{"compound": "ZnAu₃Sc₄", "space_group": "#123", "method": "GGA-PBEsol", "density of states N(E) averaged over approximately EF ± 0.2 eV [states/eV per atom]": 0.757, "Voigt–Reuss–Hill shear modulus [GPa]": 42.59, "aggregate Young's modulus Y (VRH) [GPa]": 112.8, "elastic constant C11 [GPa]": 140.9, "elastic constant C12 [GPa]": 90.61, "elastic constant C13 [GPa]": 89.97}
{"compound": "CdFe₆Si", "space_group": "#166", "system": "ferromagnetic", "method": "LAK", "density of states N(E) averaged over approximately EF ± 0.2 eV [states/eV per atom]": 0.622, "DOS spin polarization near EF [%]": -49.15, "largest single-site spin moment (m_max) [Bohr magnetons]": 2.681}
{"compound": "hexagonal C40 TiSi₂", "method": "SCAN", "density of states N(E) averaged over approximately EF ± 0.2 eV [states/eV per atom]": 0.386}
{"compound": "Co₂Fe₂Mn₃", "space_group": "#69", "system": "6 GPa", "method": "WC", "remark": "doubtful: the result may owe much to the strain of another method's geometry", "density of states N(E) averaged over approximately EF ± 0.2 eV [states/eV per atom]": 1.496, "DOS spin polarization near EF [%]": 19.37, "largest single-site spin moment (m_max) [Bohr magnetons]": 2.397}
{"compound": "face-centered cubic Ir", "system": "+3% shear, axes [110] and [001]", "method": "HSE06", "density of states N(E) averaged over approximately EF ± 0.2 eV [states/eV per atom]": 0.664, "mean carrier speed at the Fermi energy [10⁵ m/s]": 10.28}
{"compound": "CuCoY₄S₂", "space_group": "#38", "system": "ε_biax = -3% in the (001) plane", "method": "TM", "density of states N(E) averaged over approximately EF ± 0.2 eV [states/eV per atom]": 0.678}
{"compound": "GeSb₂Se₂Te₂", "space_group": "#166", "method": "r²SCAN", "density of states N(E) averaged over approximately EF ± 0.2 eV [states/eV per atom]": 0.454}
{"compound": "TiP", "space_group": "#225", "system": "lattice parameters set to ScP values", "method": "rSCAN", "density of states N(E) averaged over approximately EF ± 0.2 eV [states/eV per atom]": 0.901, "mean carrier speed at the Fermi energy [10⁵ m/s]": 4.168}
{"compound": "CsCl-type PuSb", "method": "PBEsol+SOC", "density of states N(E) averaged over approximately EF ± 0.2 eV [states/eV per atom]": 2.837, "largest single-site spin moment (m_max) [Bohr magnetons]": 4.835, "magnitude of the largest atomic orbital magnetic moment [Bohr magnetons]": 2.564, "experiment": "PuSb (Fm-3m): ordered moment = 0.75 μB (single crystal, for Pu, neutron diffraction)"}
{"compound": "Al₅Ni₄Ti", "space_group": "#123", "method": "TPSS", "density of states N(E) averaged over approximately EF ± 0.2 eV [states/eV per atom]": 0.498}
{"compound": "Pt₅ScSb", "space_group": "#123", "system": "under uniaxial strain of +3.6% in the [100] direction", "method": "OFR2", "density of states N(E) averaged over approximately EF ± 0.2 eV [states/eV per atom]": 0.159, "strain energy per atom [meV atom⁻¹]": 10.96, "uniaxial stress (tension positive) [GPa]": 5.848}
{"compound": "MnPtAu2", "space_group": "P4/mmm", "method": "HSE03", "remark": "not the ground state", "density of states N(E) averaged over approximately EF ± 0.2 eV [states/eV per atom]": 0.152, "DOS spin polarization near EF [%]": 0.77, "largest single-site spin moment (m_max) [Bohr magnetons]": 4.544}